DFT results

Within MACE-MPA-0 (machine-learned potential), Mg3Mn2FePt6 (Cmmm) (remark: not the ground state) is found to have an average volume per atom of 15.2 Å3/atom. Within SevenNet-l3i5 (machine-learned potential), CsNaSn2Sb2 (P-3m1) is found to have an average volume per atom of 37.4 Å3/atom. Y3InO (Pm-3m) was studied in MACE-MPA-0 (machine-learned potential), where its average volume per atom equals 22.4 Å3/atom. TaWTi2S8 (P3m1) was studied in rVV10, where its average volume per atom equals 19.6 Å3/atom. In the lab, Bi2Se2Te (R-3m) shows a volume of 29.43 Å³/atom (diffraction). Within r²SCAN+D3(BJ), skippenite (Bi2Se2Te) (R-3m) is found to have an average volume per atom of 30.8 Å3/atom. Sc3InO (Pm-3m) was studied in DFT-PBEsol, where its average volume per atom equals 17.0 Å3/atom. Within r²SCAN+D3(BJ)-ATM, In4Al3Sb6As (R3m) is found to have an average volume per atom of 31.3 Å3/atom. InAl4N2P3 (R3m) was studied in DFT-PBEsol, where its average volume per atom equals 17.2 Å3/atom. Within DFT-PBEsol, InAl3As2Sb2 (R3m) (at 1.5 GPa) is found to have an average volume per atom of 26.6 Å3/atom. WAl5 (P6322) was studied in PET-MAD-S 1.6 (machine-learned potential), where its average volume per atom equals 15.1 Å3/atom. Within DFT-HSE06, TiRuFeGe (F-43m) (uniaxially strained by -1.5% along [001]) is found to have an average volume per atom of 12.7 Å3/atom. Within DFT-PBEsol, In4PN2Sb (Pm) is found to have an average volume per atom of 21.3 Å3/atom. Mg3AlB8 (P6/mmm) was studied in MS-B86bl, where its average volume per atom equals 9.4 Å3/atom. Experiment gives unstrained Au (Fm-3m) a volume of 16.88 Å³/atom (293 K, diffraction). Within r²SCAN+SOC, gold (uniaxially strained by +1.5% along [001]) (remark: doubtful: the k-mesh, or the interpolation on it, may be too coarse) is found to have an average volume per atom of 17.4 Å3/atom. Within SevenNet-l3i5 (machine-learned potential), VWP2 (P-3m1) is found to have an average volume per atom of 13.9 Å3/atom. Within DFT-PBEsol, RhPt4Al5 (P4/mmm) is found to have an average volume per atom of 14.1 Å3/atom. Within r²SCAN+D3(BJ)-ATM, Ti4Zn (I4/mmm) (+1.2% biaxial strain in the (100) plane) is found to have an average volume per atom of 16.6 Å3/atom. Within BEEF-vdW, YSc5N6 (P-3m1) is found to have an average volume per atom of 12.1 Å3/atom. Within DFT-r2SCAN, ZnCdAs4 (P2/m) is found to have an average volume per atom of 20.5 Å3/atom. WVN2 (P-6) was studied in DFT-r2SCAN, where its average volume per atom equals 9.4 Å3/atom. La6N2O2SeS3 (Cm) was studied in DFT-PBEsol, where its average volume per atom equals 22.7 Å3/atom. Within PET-OMat-S (machine-learned potential), GaInAsBi (P3m1) is found to have an average volume per atom of 31.6 Å3/atom. Within TPSSh, CsLiCdS2 (P3m1) is found to have an average volume per atom of 26.3 Å3/atom. Ti2NbGe2Si4 (C222) was studied in DFT-HSE06, where its average volume per atom equals 14.6 Å3/atom.